Computed values

compound & symmetry & case & functional & remark & result & expt. \\
\hline
InAlBAs3 & P3m1 & P3m1 ordering, 33% unlike pairs & PBEsol & - & density of states within about 0.4 eV of the Fermi level 0.079 states/eV per atom & - \\
Al2TaC2 & C2/m & C2/m order & vdW-DF-cx & - & density of states within about 0.4 eV of the Fermi level 0.306 states/eV per atom & - \\
Fe13Ni & Amm2 & -1.5% (100) biaxial strain & r2SCAN & doubtful: it relaxed to a cell whose proportions differ from the given one's by over 8% & volume 11.8 Å³ per atom & - \\
MnTiVSe4 & Cm & spins up-down-up-down & PBEsol & - & density of states within about 0.4 eV of the Fermi level 0.687 states/eV per atom; largest spin moment on one atom 3.471 μB; energy relative to the parallel start -12.08 meV per Mn atom & - \\
CdS & R3m & at 4.5 GPa & r2SCANh & - & theoretical band gap 2.35 eV & CdS (wurtzite, zincblende) at ambient pressure: band gap = 2.42 eV (300 K, direct) \\
SrGeF6 & R-3m & - & LDA & doubtful: it includes the strain energy of another functional's geometry & formation energy -3.34 eV per atom & - \\
ZnMn2TiO6 & R3 & -1.5% (0001) biaxial strain & HSE06 & - & lattice constant a 4.951 Å; lattice constant c 14.25 Å; density 5.253 g/cm³; mean distance to the nearest neighbour 1.899 Å; shortest distance from Mn to its first shell of neighbours 1.861 Å; longest distance from Mn to its first shell of neighbours 2.250 Å & - \\
scheelite YNbO4 & - & +1% (001) biaxial strain & r2SCAN & - & mean electron effective mass 2.20 electron masses & - \\
Os4IrCoSi2 & P-4m2 & - & PBEsol & - & formation energy -0.02 eV per atom & - \\
ordered Ta0.5Nb0.5C & P-3m1 & pressure: 4 GPa & r2SCAN & doubtful & density of states within about 0.2 eV of the Fermi level 0.458 states/eV per atom & - \\
ordered GeS1.5Se0.5 & Cm & - & r2SCAN+D3(BJ) & - & mean electron effective mass 0.60 electron masses & - \\
CsKSF6 & P312 & - & DD-RSH-CAM & - & onset of strong absorption (10 per μm) 8.368 eV; reflectance at 589 nm 3.088 %; refractive index at 589 nm 1.426; extinction coefficient at 589 nm 0.000; refractive index at 193 nm 1.559; extinction coefficient at 193 nm 0.000 & - \\
TiRuRhAl & F-43m & +1.2% (110) biaxial strain & TPSS & - & theoretical band gap 0.00 eV & - \\
TaSn2PtS8 & P2/m & - & r2SCAN+rVV10 & - & formation energy -0.66 eV per atom & - \\
Pb2Cd6Se4Te3S & Fmm2 & - & WC & doubtful: it includes the strain energy of another functional's geometry & formation energy -0.39 eV per atom & - \\
Zr2MnIr2CuAl2 & P-4m2 & P-4m2 ordering, 67% unlike pairs & r2SCAN & - & lattice constant a 4.469 Å; lattice constant c 6.111 Å; density 10.06 g/cm³; mean distance to the nearest neighbour 2.694 Å & - \\
C17H10N5O8Se4 & P-1 & - & HSE06+D3(BJ) & doubtful: the cell isn't fully relaxed & theoretical smallest direct gap 1.284 eV; hole mass (harmonic mean over directions) 2.843 m_e; shear modulus (Hill average) 5.55 GPa; Young's modulus (Hill average) 14.73 GPa; Poisson's ratio (Hill average) 0.326 & - \\
Eu2H3Br & P-3m1 & - & HSE06 & - & net magnetic moment 2.33 μB per atom & - \\
C5H4Br2OS2 & C2/c & pressure: 3 GPa & vdW-DF-cx & - & mean electron effective mass 0.94 electron masses & - \\
Cs2MnF2I4 & I4/mmm & - & MACE-MPA-0 (machine-learned potential) & - & volume 40.5 Å³ per atom & - \\
rock salt TiC & Fm-3m & uniaxially strained by +0.5% along [110] & MEAM (force field) & - & volume 10.8 Å³ per atom & unstrained TiC (Fm-3m): volume = 10.13 Å³/atom (diffraction) \\
BaSrTl4O4 & P2/m & - & N12 & - & mean electron effective mass 0.31 electron masses & - \\
KTaO2 & P6_3/mmc & - & r2SCAN & - & bulk modulus 163 GPa & - \\
CuSO4 & I-4 & - & revTPSS & - & largest spin moment on one atom 0.654 μB & CuSO4 (Pnma): ordered moment = 0.83 μB (for Cu, 4.2 K) \\
YRu2GeP & I4mm & - & vdW-DF2 & - & theoretical band gap 0.00 eV & - \\
GaB2 & P6/mmm & - & PBEsol & - & theoretical band gap 0.00 eV & - \\
Hf5Co4Ge & P4/mmm & - & LDA & doubtful & net magnetic moment 0.00 μB per atom & - \\
NaTiS2 & P-3m1 & - & HSE06 & - & formation energy -1.47 eV per atom & - \\
C8O4Te2 & Pnnm & - & DSH & - & theoretical smallest direct gap 2.698 eV & - \\
zinc-blende SiGe & F-43m & +1% uniaxial strain along [001] & GFN1-xTB (tight binding) & - & volume 23.2 Å³ per atom & - \\
TiSn4 & Cmmm & - & HSE06+D3(BJ) & - & formation energy -0.22 eV per atom & - \\
RhNi6Cu5 & Immm & - & SevenNet-l3i5 (machine-learned potential) & - & volume 11.5 Å³ per atom & - \\